First-principles data

At the DFT (r2SCAN) level, TiV2NbO8 in #12 shows a theoretical bandgap energy of 0.00 eV.
At the HSE06@PBE level, ordered Al0.5Ga0.5As in #156 shows a theoretical bandgap energy of 1.49 eV.
According to hybrid DFT (HSE06), MgZnNF in #187 (-3% (0001) biaxial strain) has a theoretical bandgap energy of 0.89 eV.
At the DFT (PBEsol) level, Al4NPAs2 in #160 (under 6 GPa pressure) shows a theoretical bandgap energy of 0.00 eV.
At the HSE06@PBE level, Ruddlesden-Popper Sr2HfO4 (under 4 GPa pressure) shows a theoretical bandgap energy of 5.50 eV.
According to HSE06@PBE, GaAl2N3 in #156 has a theoretical bandgap energy of 4.08 eV. In experiments on GaAl2N3 (alloy, P63mc), the band gap is 4.87 eV (film, optical transmittance and reflectance).
At the DFT (LDA) level, GeSnSSe in R3m (-2% biaxial strain in the (0001) plane) (remark: doubtful: so small a gap may close between the k-points) shows a theoretical bandgap energy of 0.05 eV.
At the hybrid DFT (HSE06) level, Zn2PCl in #156 shows a theoretical bandgap energy of 0.44 eV.
At the revTPSS level, K3RbSeO4 in #160 shows a theoretical bandgap energy of 1.92 eV.
According to AM05, BaCO3 in #62 has a theoretical bandgap energy of 4.42 eV.
According to revPBE, Ag2Cu3AuSn2 in #6 (+1% (001) biaxial strain) has a theoretical bandgap energy of 0.00 eV.
At the HSE06@PBE level, SnPbSTe in #31 shows a theoretical bandgap energy of 0.65 eV.
At the revPBE level, Al3SbAs2 in #44 shows a theoretical bandgap energy of 1.24 eV.
According to mBJ, cubic CsPbF3 in Pm-3m (+1.5% biaxial strain in the (001) plane) has a theoretical bandgap energy of 4.02 eV.
At the HSE06@PBE level, CsPbI3 in Pm-3m (on the lattice of CsPbBr3) shows a theoretical bandgap energy of 0.60 eV.
At the AM05 level, rocksalt SnSb in #225 shows a theoretical bandgap energy of 0.00 eV. Experiment gives SnSb (phase not stated) a band gap of 0 eV (a metal, no gap).
According to HSEsol, BaCu2SnSe4 in #40 (-1% (001) biaxial strain) has a theoretical bandgap energy of 1.36 eV. As measured, unstrained BaCu2SnSe4 (orthorhombic, Ama2) has a band gap of 1.72 eV.
At the DFT (LDA) level, ScIn3N4 in Pm shows a theoretical bandgap energy of 0.69 eV.
According to DFT (PBE), orthorhombic NaOH (input structure: Cmcm, No. 63) has a theoretical bandgap energy of 2.87 eV.
According to DFT (PBE), Pt8Ge3Si5 in Pm (+1% biaxial strain in the (001) plane) has a theoretical bandgap energy of 0.00 eV.
According to GW (G0W0@PBE), rock-salt RbBr in Fm-3m has a theoretical bandgap energy of 6.63 eV. When RbBr (Fm-3m) is measured, the band gap is 7.4 eV (rocksalt).
At the rSCAN level, Ga3P2Sb in #156 (remark: doubtful: the gap is so narrow that the bands may be crossed or inverted) shows a theoretical bandgap energy of 0.08 eV. Experimentally, Ga3P2Sb (alloy, F-43m) has a band gap of 1.7 eV (film, spectroscopic ellipsometry).
At the DFT (PBEsol) level, NbMoPt6 in #187 shows a theoretical bandgap energy of 0.00 eV.
According to PBE0, Hf2TiVO8 in #8 (+2% (100) biaxial strain) has a theoretical bandgap energy of 3.55 eV.
According to HSE06@PBE, ordered PbS0.25Se0.25Te0.5 in #6 has a theoretical bandgap energy of 0.82 eV.
At the HSE06@PBE level, a nanosheet of Sn2GeSe6 (biaxially strained in plane by +3%) shows a theoretical bandgap energy of 1.18 eV.
At the DFT (PBE) level, CaCu5-type NdPt5 (under uniaxial strain of +2% in the [0001] direction, other dimensions fixed) shows a theoretical bandgap energy of 0.00 eV.
At the PBE0@PBE level, SnCdO2 in #99 (under 4 GPa pressure) shows a theoretical bandgap energy of 1.27 eV.
According to DFT (LDA), SrMnSO2 in #123 (remark: not the ground state) has a theoretical bandgap energy of 0.00 eV.
At the PBE+D3(BJ) level, ordered Mg0.5Cd0.25Zn0.25O in #166 shows a theoretical bandgap energy of 1.79 eV.
At the hybrid DFT (HSE06) level, Cs2SnI6 in Fm-3m shows a theoretical bandgap energy of 0.71 eV.
At the HSE06@PBE level, In4BP5 in #8 shows a theoretical bandgap energy of 1.00 eV.